HSEsol predicts that Zn$_2$Sc$_6$O (Fm$\bar{3}$m) has a density of states within about 0.2 eV of the Fermi energy of 0.702 states/eV per atom, a Voigt–Reuss–Hill shear modulus of 59.15 GPa, a Young's modulus E in the Hill approximation of 143.7 GPa, a single-crystal elastic constant C11 of 146.7 GPa, a single-crystal elastic constant C12 of 52.37 GPa and a single-crystal elastic constant C44 of 68.84 GPa.

r2SCAN predicts that HfZrAg (I4mm) has a density of states within about 0.2 eV of the Fermi energy of 0.434 states/eV per atom, an average band velocity magnitude at E$_F$ of 4.594 10⁵ m/s, a Drude plasma energy ħω_p averaged over directions of 3.642 eV, a ħω_p,ab of 3.642 eV, a bare c-axis plasma frequency ω$_p$,c of 3.643 eV and a ⟨ρλ⟩ (orientational average) of 19.82 10⁻¹⁶ Ω m².

r2SCAN gives YSi$_2$Ge$_2$ (P$\bar{3}$m1) a density of states within about 0.2 eV of the Fermi energy of 0.498 states/eV per atom, a Drude plasma energy ħω_p averaged over directions of 6.199 eV, a ħω_p,ab of 6.670 eV, a bare c-axis plasma frequency ω$_p$,c of 5.129 eV, a ⟨ρλ⟩ (orientational average) of 10.78 10⁻¹⁶ Ω m² and a basal-plane ρλ of 9.487 10⁻¹⁶ Ω m².

LDA predicts that BaPdGe$_3$ (I4mm) (pressurized to 1 GPa) has a density of states within about 0.2 eV of the Fermi energy of 0.362 states/eV per atom.

HSE06 gives InAl3N2As2 (P3m1) (+0.5% biaxial strain in the (11-20) plane) a density of states within about 0.2 eV of the Fermi energy of 0.051 states/eV per atom.

HISS+SOC predicts that L12 Pt$_3$Sn (Pm$\bar{3}$m) (biaxially strained by +1% in the (111) plane, cell otherwise fixed) has a density of states within about 0.2 eV of the Fermi energy of 0.261 states/eV per atom, an average band velocity magnitude at E$_F$ of 2.830 10⁵ m/s, a strain energy E$_s$ of 5.057 meV per atom and a mean in-plane normal stress in the tension-positive convention of 4.933 GPa.

LDA (VWN)+SOC predicts that LaIrAl$_5$ (P4/mmm) has a density of states within about 0.2 eV of the Fermi energy of 0.277 states/eV per atom.

HSE06 predicts that L21 Co$_2$FeAl (uniaxial [111] strain of +0.75%) has a density of states within about 0.2 eV of the Fermi energy of 0.487 states/eV per atom, a spin polarization near E$_F$ of -43.79 %, a largest on-site spin moment of 3.182 μB, a strain energy E$_s$ of 0.438 meV per atom and a uniaxial stress σ (positive in tension) of 1.782 GPa. Experiment gives CoFe0.5Al0.5 (Pm-3m) an ordered moment of 2.68 μB (film, 10 nm, for Fe, 300 K, XMCD sum rules).

r2SCAN predicts that Mo$_2$RhNi (P4/mmm) has a density of states within about 0.2 eV of the Fermi energy of 0.809 states/eV per atom, an average band velocity magnitude at E$_F$ of 3.534 10⁵ m/s, a Drude plasma energy ħω_p averaged over directions of 5.940 eV, a ħω_p,ab of 6.314 eV, a bare c-axis plasma frequency ω$_p$,c of 5.110 eV and a ⟨ρλ⟩ (orientational average) of 8.817 10⁻¹⁶ Ω m².

WC gives PdPt (C2/m) a density of states within about 0.2 eV of the Fermi energy of 1.951 states/eV per atom and an average band velocity magnitude at E$_F$ of 2.893 10⁵ m/s.

HSE06 gives ZrCu2Ge (P63/mmc) a density of states within about 0.2 eV of the Fermi energy of 0.098 states/eV per atom.

optB88-vdW predicts that Mn$_2$IrB$_2$ (Cmmm) has a density of states within about 0.2 eV of the Fermi energy of 0.830 states/eV per atom, a spin polarization near E$_F$ of 6.76 % and a largest on-site spin moment of 2.401 μB.

r2SCAN predicts that Pd$_2$PtAl (P4/mmm) has a density of states within about 0.2 eV of the Fermi energy of 0.426 states/eV per atom, an average band velocity magnitude at E$_F$ of 7.408 10⁵ m/s, a Drude plasma energy ħω_p averaged over directions of 6.848 eV, a ħω_p,ab of 7.076 eV, a bare c-axis plasma frequency ω$_p$,c of 6.369 eV and a ⟨ρλ⟩ (orientational average) of 8.382 10⁻¹⁶ Ω m².

r2SCAN+rVV10 gives Y2RuPdZn (Imm2) (on the lattice of Y2RuNiZn) a density of states within about 0.2 eV of the Fermi energy of 0.527 states/eV per atom.

r2SCAN predicts that RuAl$_3$ (P4/nmm) has a density of states within about 0.2 eV of the Fermi energy of 0.492 states/eV per atom.

HISS+SOC predicts that TiNi$_5$Al$_4$ (P4/mmm) (cell parameters taken from ScNi$_5$Al$_4$) has a density of states within about 0.2 eV of the Fermi energy of 0.359 states/eV per atom.

PBEsol gives TaW3 (Immm) (-1% biaxial strain in the (001) plane) a density of states within about 0.2 eV of the Fermi energy of 0.375 states/eV per atom, an average band velocity magnitude at E$_F$ of 7.938 10⁵ m/s, a strain energy E$_s$ of 4.965 meV per atom and a mean in-plane normal stress in the tension-positive convention of -5.074 GPa.

LDA predicts that LaPdGaSi (R3m) has a density of states within about 0.2 eV of the Fermi energy of 0.456 states/eV per atom and an average band velocity magnitude at E$_F$ of 5.074 10⁵ m/s.

HSE06 gives CrNi$_3$Zn$_2$ (P4/mmm) a density of states within about 0.2 eV of the Fermi energy of 0.467 states/eV per atom, a Voigt–Reuss–Hill shear modulus of 78.33 GPa, a Young's modulus E in the Hill approximation of 205.8 GPa, a single-crystal elastic constant C11 of 307.0 GPa, a single-crystal elastic constant C12 of 95.95 GPa and a single-crystal elastic constant C13 of 151.0 GPa.

PBEsol predicts that PbGe$_4$Si (P3m1) has a density of states within about 0.2 eV of the Fermi energy of 0.135 states/eV per atom.

LDA predicts that HfRuN$_2$ (Pmma) has a density of states within about 0.2 eV of the Fermi energy of 0.527 states/eV per atom.

r2SCAN+rVV10 gives PbCu2O3 (Cmmm) (on the lattice of BaCu2O3) a density of states within about 0.2 eV of the Fermi energy of 0.325 states/eV per atom.

vdW-DF gives Ag$_2$Cu$_3$Al$_2$ (C2/m) (-3% strain along [001], no Poisson relaxation) a density of states within about 0.2 eV of the Fermi energy of 0.268 states/eV per atom, a strain energy E$_s$ of 6.160 meV per atom and a uniaxial stress σ (positive in tension) of -4.269 GPa.

r2SCAN+rVV10 predicts that Ni$_3$PdIn$_4$ (Im$\bar{3}$m) (remark: doubtful) has a density of states within about 0.2 eV of the Fermi energy of 0.385 states/eV per atom.